First-principles data

BCdH5 in C2/c, #15 by HSE → length of lattice vector a 6.772 Å, unit-cell edge length b 7.366 Å, c 6.667 Å, ρ 2.904 g cm⁻³, avg. NN distance rNN 1.402 Å, interaxial angle β in the conventional cell 118.1 degrees
Al4As3GaN2 in R3m, #160 by r²SCAN → length of lattice vector a 3.672 Å, c 45.35 Å, ρ 4.049 g cm⁻³, avg. NN distance rNN 2.140 Å
MnPd2Li in Fm-3m by GGA-PBEsol → length of lattice vector a 6.012 Å, ρ 8.399 g cm⁻³, avg. NN distance rNN 2.603 Å
CInLu3 in Pm-3m, #221 by r²SCAN → length of lattice vector a 4.766 Å, ρ 9.995 g cm⁻³, avg. NN distance rNN 2.581 Å, minimum distance from Lu to its nearest neighbors 2.383 Å, distance from lutetium to the furthest atom in its first coordination sphere 2.383 Å
AlCo2SbTa2 in I-42d, #122 by HSE → length of lattice vector a 5.784 Å, c 11.56 Å, ρ 10.79 g cm⁻³, avg. NN distance rNN 2.468 Å
PbCd2ZnSe4 in Cm, +1.6% biaxial strain in the (010) plane by HSE → length of lattice vector a 15.74 Å, unit-cell edge length b 4.228 Å, c 8.282 Å, ρ 5.690 g cm⁻³, avg. NN distance rNN 2.606 Å, minimum distance from Se to its nearest neighbors 2.480 Å
magnesium metagermanate (MgGeO3) in P21/m, #11, at 3 GPa by HSE06+D3 → length of lattice vector a 5.507 Å, unit-cell edge length b 2.954 Å, c 7.151 Å, ρ 4.193 g cm⁻³, avg. NN distance rNN 1.777 Å, minimum distance from O to its nearest neighbors 1.709 Å; vs observed: MgGeO3 (ilmenite, R-3) at ambient pressure: density 4.97 g/cm³
O3VZn in C2/c, #15, no spin by r²SCAN → length of lattice vector a 9.834 Å, unit-cell edge length b 8.750 Å, c 4.949 Å, ρ 5.155 g cm⁻³, avg. NN distance rNN 1.865 Å
AgHf5In4 in P4/mmm, #123 by r²SCAN → length of lattice vector a 3.089 Å, c 21.84 Å, ρ 11.63 g cm⁻³, avg. NN distance rNN 3.054 Å
Co2AlSn in P4/mmm, P4/mmm order with 67% unlike pairs by GGA-PBEsol → length of lattice vector a 4.171 Å, c 3.015 Å, ρ 8.345 g cm⁻³, avg. NN distance rNN 2.573 Å
BeSeTe2Zn2 in Cm, #8 by GGA-PBEsol → length of lattice vector a 21.25 Å, unit-cell edge length b 4.086 Å, c 7.058 Å, ρ 5.443 g cm⁻³, avg. NN distance rNN 2.441 Å, interaxial angle β in the conventional cell 109.3 degrees
BaO6RuSb2Sr2 in P3m1, #156, +3% biaxial strain in the (0001) plane by r²SCAN → length of lattice vector a 5.880 Å, c 6.692 Å, ρ 6.242 g cm⁻³, avg. NN distance rNN 2.219 Å, minimum distance from Sb to its nearest neighbors 2.037 Å, distance from antimony to the furthest atom in its first coordination sphere 2.061 Å
Ge2O7Pb2Zn in P-421m, #113, at 6 GPa by r²SCAN → length of lattice vector a 8.041 Å, c 5.290 Å, ρ 7.157 g cm⁻³, avg. NN distance rNN 1.851 Å, minimum distance from O to its nearest neighbors 1.717 Å, distance from oxygen to the furthest atom in its first coordination sphere 1.930 Å
Ag2Ga2ScSr in P-3m1, #164, +1.5% uniaxial strain along [0001] by r²SCAN → length of lattice vector a 4.536 Å, c 7.548 Å, ρ 6.022 g cm⁻³, avg. NN distance rNN 2.828 Å, minimum distance from Sr to its nearest neighbors 3.514 Å, distance from strontium to the furthest atom in its first coordination sphere 3.774 Å
Hf4ZrS9Te in P3m1, +1% biaxial strain in the (0001) plane by r2SCAN+D3(BJ) → length of lattice vector a 3.693 Å, c 29.71 Å, ρ 5.778 g cm⁻³, avg. NN distance rNN 2.570 Å, minimum distance from S to its nearest neighbors 2.509 Å, distance from sulfur to the furthest atom in its first coordination sphere 2.571 Å
ErLiS2 in R-3m, #166 by GGA-PBEsol → length of lattice vector a 3.855 Å, c 17.92 Å, ρ 5.148 g cm⁻³, avg. NN distance rNN 2.678 Å; vs observed: a = 3.875, c = 18.63 Å (α-NaFeO2 type, X-ray diffraction)
BaFe2LaO5 in P4/mmm, #123, spins ferromagnetic by GGA-PBEsol → length of lattice vector a 3.902 Å, c 7.507 Å, ρ 6.796 g cm⁻³, avg. NN distance rNN 2.112 Å
SrCuTeO6 in P-31c, +1.6% biaxial strain in the (0001) plane by r²SCAN → length of lattice vector a 5.183 Å, c 10.66 Å, ρ 5.018 g cm⁻³, avg. NN distance rNN 1.999 Å, minimum distance from Te to its nearest neighbors 1.927 Å, distance from tellurium to the furthest atom in its first coordination sphere 1.927 Å
Pd6SbY in P4/mmm, #123, -1.2% uniaxial strain along [001] by r²SCAN → length of lattice vector a 5.737 Å, c 4.048 Å, ρ 10.59 g cm⁻³, avg. NN distance rNN 2.847 Å, minimum distance from Y to its nearest neighbors 2.868 Å, distance from yttrium to the furthest atom in its first coordination sphere 2.883 Å
pseudobrookite-type O5Sc2Ti, +1.6% biaxial strain in the (001) plane by r²SCAN → length of lattice vector a 3.947 Å, unit-cell edge length b 10.45 Å, c 9.978 Å, ρ 3.516 g cm⁻³, avg. NN distance rNN 1.996 Å, minimum distance from Sc to its nearest neighbors 2.073 Å
PdPt2Ta3 in P4/mmm, #123 by r²SCAN → length of lattice vector a 2.803 Å, c 12.30 Å, ρ 17.87 g cm⁻³, avg. NN distance rNN 2.803 Å
ordered Nb0.5Ta1.5C in C2/m, #12 by r²SCAN → length of lattice vector a 9.905 Å, unit-cell edge length b 6.239 Å, c 7.327 Å, ρ 13.13 g cm⁻³, avg. NN distance rNN 2.191 Å, interaxial angle β in the conventional cell 132.5 degrees
L10 NiPt in P4/mmm by GGA-PBEsol → length of lattice vector a 2.679 Å, c 3.576 Å, ρ 16.41 g cm⁻³, avg. NN distance rNN 2.605 Å, minimum distance from Ni to its nearest neighbors 2.605 Å, distance from nickel to the furthest atom in its first coordination sphere 2.679 Å
Cr2IrO8Sb in Cmmm, #65 by r²SCAN (remark: doubtful) → length of lattice vector a 6.368 Å, unit-cell edge length b 6.453 Å, c 6.141 Å, ρ 7.185 g cm⁻³, avg. NN distance rNN 1.956 Å, minimum distance from Cr to its nearest neighbors 1.953 Å
N12OP6Zn4 in I-43m, #217 by r²SCAN → length of lattice vector a 8.016 Å, ρ 4.071 g cm⁻³, avg. NN distance rNN 1.716 Å; vs observed: a = 8.242 Å
C6H5NO3 in P21/m, #11, at 1 GPa by HSE06+D3 → length of lattice vector a 6.689 Å, unit-cell edge length b 5.861 Å, c 7.701 Å, ρ 1.661 g cm⁻³, avg. NN distance rNN 1.143 Å, minimum distance from C to its nearest neighbors 1.077 Å
Cd7Ir3 in Im-3m, #229, -1% biaxial strain in the (111) plane by r²SCAN → length of lattice vector a 9.421 Å, ρ 10.84 g cm⁻³, avg. NN distance rNN 2.747 Å, minimum distance from Ir to its nearest neighbors 2.715 Å, distance from iridium to the furthest atom in its first coordination sphere 2.817 Å, strain perpendicular to the (111) plane 1.338 %
AuLa2Ni2 in Cmmm, #65, -0.8% biaxial strain in the (001) plane by r²SCAN → length of lattice vector a 3.937 Å, unit-cell edge length b 13.84 Å, c 3.899 Å, ρ 9.258 g cm⁻³, avg. NN distance rNN 2.693 Å, minimum distance from Au to its nearest neighbors 2.740 Å
ordered HfGa0.5Al1.5 in R-3m, #166 by r²SCAN → length of lattice vector a 5.251 Å, c 12.73 Å, ρ 8.321 g cm⁻³, avg. NN distance rNN 2.758 Å
ordered In0.25Al0.75Te in P63mc, #186 by r2SCAN+D3(BJ) → length of lattice vector a 4.130 Å, c 35.01 Å, ρ 4.536 g cm⁻³, avg. NN distance rNN 2.659 Å
As2Ba3OZn in P4/mmm, #123, at 0.5 GPa by r²SCAN → length of lattice vector a 4.640 Å, c 10.66 Å, ρ 4.652 g cm⁻³, avg. NN distance rNN 2.523 Å, minimum distance from As to its nearest neighbors 2.270 Å, distance from arsenic to the furthest atom in its first coordination sphere 2.270 Å
BaLaMn2S5 in P4/mmm, #123 by GGA-PBEsol → length of lattice vector a 4.678 Å, c 8.805 Å, ρ 4.708 g cm⁻³, avg. NN distance rNN 2.512 Å, minimum distance from S to its nearest neighbors 2.307 Å, distance from sulfur to the furthest atom in its first coordination sphere 2.360 Å